DFT results

Task: estimate the HSE06+D3(BJ) result for TaW3S4Se4 [Imm2] (-0.8% biaxial strain in the (010) plane).
Answer: computed band gap 0.00 eV

Q: What does r²SCANh give for Hg3CdS4 [#215] (-3% (110) biaxial strain)?
A: The computed band gap is 0.70 eV.

Q: What does r2SCAN give for Sr2CaPBi [#123]?
A: The computed band gap is 0.30 eV.

Q: What does PBEsol+DMFT give for NbVS2Se2 [P-3m1]?
A: The computed band gap is 0.00 eV.

Task: estimate the HSE06 result for VLuPO [#51].
Answer: computed band gap 1.18 eV

Task: estimate the HSE03 result for Pt4Co2Fe3Mn [#25].
Answer: computed band gap 0.00 eV

Q: What does LDA give for Bi2Pb7 [#162] (-0.8% (0001) biaxial strain)?
A: The computed band gap is 0.00 eV.

Q: What does r2SCAN give for B5AlP5As [P3m1] (remark: doubtful: the gap is so narrow that the bands may be crossed or inverted)?
A: The computed band gap is 0.07 eV.

Q: What does HSE06 give for AlHf7C2N2 [#25] (+1.5% (001) biaxial strain)?
A: The computed band gap is 0.00 eV.

Q: What does HSE06 give for Ta3Pb4NaO12 [#229] (cell parameters taken from NaBa4Ta3O12)?
A: The computed band gap is 3.41 eV.

Task: estimate the HSE06 result for Zn4SeTe3 [Cmmm].
Answer: computed band gap 0.00 eV

Q: What does DD-r²SCANH give for fcc argon?
A: The computed band gap is 14.49 eV.
When Ar (Fm-3m) is measured, the band gap is 14.16 eV (limit of the j=3/2 exciton series).

Q: What does HSE06+D3(BJ) give for C8H14O4 [#1] (+1% biaxial strain in (010), no Poisson relaxation)?
A: The computed band gap is 6.81 eV.

Q: What does r²SCAN-L give for BiCoSr2O6 [#87]?
A: The computed band gap is 0.00 eV.

Task: estimate the HSE06 result for MnC18N5H16O4 [#2].
Answer: computed band gap 2.77 eV

Task: estimate the r²SCAN+rVV10 result for CO2 [R-3c] (at 4 GPa).
Answer: computed band gap 7.41 eV

Q: What does rev-vdW-DF2 give for Zn4RuY [#216]?
A: The computed band gap is 0.00 eV.

Q: What does HSE12 give for Al2GaAs3 [#156]?
A: The computed band gap is 2.20 eV.

Task: estimate the HISS result for OsS2Cl12 [#12].
Answer: computed band gap 2.00 eV

Task: estimate the HSE06+D3 result for thionyl chloride [#14] (P = 1 GPa).
Answer: computed band gap 5.05 eV

Q: What does HSE06 give for InPbN [#129]?
A: The computed band gap is 0.00 eV.

Task: estimate the r2SCAN result for Hg2ZnS2Se [#36].
Answer: computed band gap 0.46 eV

Q: What does HSE06+D3(BJ) give for ErSeBr [#59] (cell parameters taken from ErSeI)?
A: The computed band gap is 3.01 eV.

Task: estimate the LDA result for Ti4SnSiC2 [P-6m2] (+0.5% uniaxial strain along [11-20]).
Answer: computed band gap 0.00 eV